Computed values

DFT (LDA) predicts that TiTe2 (space group Fd-3m) has a mean atomic volume of 26 A^3/atom. When TiTe2 (P-3m1) is measured, the volume is 26.76 Å³/atom (diffraction).